DFT results

compound, symmetry, system, experiment, method, theoretical minimum direct band gap [eV]
rhombohedral ZnS (zinc monosulfide), "R3m, no. 160", "(11-20) face, t_film = 7.7 Å", "bulk ZnS (sphalerite, F-43m): band gap = 3.6 eV (at Γ)", PBEsol+D3(BJ), 2.853
trigonal PbSi3C4, "P3m1, no. 156", "(11-20) face, t_film = 8.1 Å", -, GLLB-SC, 0.554
wurtzite cadmium monosulfide, -, -, "band gap = 2.42 eV (wurtzite, at Γ)", hybrid DFT (HSE06), 2.216
hexagonal SiGe, "P63mc, no. 186", -, -, DFT (r2SCAN), 0.606
A-type yttrium sesquioxide, -, "(0001) face, t_film = 17.7 Å", bulk Y2O3 (Ia-3): band gap = 5.6 eV (approximate value), HSE06@PBE, 5.777
theta-aluminum(III) oxide, "C2/m, no. 12", "(001) face, t_film = 5.5 Å", "bulk Al2O3 (sapphire, R-3c): band gap = 9.0 eV", DFT (PBE), 2.973
rhombohedral GeBiSbTe4, "R3m, no. 160", "two-dimensional (2D) nanosheet, number of layers: 1", "bulk GeBiSbTe4 (trigonal, R-3m): band gap = 0.2 eV", DFT (LDA), 0.569
Ta2O5, Pmmn, "(010) surface, 19.7 Å film", "bulk Ta2O5 (Amm2): band gap = 4.0 eV (powder, diffuse reflectance)", PBE0@PBE, 4.499
ZnSe (zinc monoselenide), -, "slab model of the (110) surface, ≈12 Å thick, Se → Te substitution at the outermost Se sites", -, WC, 1.294
gamma-In2S3, P-3m1, "sheet, 3 layers", "bulk In2S3 (β, I41/amd): smallest direct gap = 2.03 eV (300 K, optical)", LDA (VWN), 0.669
zincblende gallium(III) antimonide, -, "(110) face, t_film = 17.3 Å", "bulk GaSb (zinc blende, F-43m): band gap = 0.72 eV (300 K, optical absorption)", DFT (PBEsol), 0.567
Mg3SSe2, P3m1, "(11-20) surface, 8.3 Å film", -, HSE06@PBE, 3.789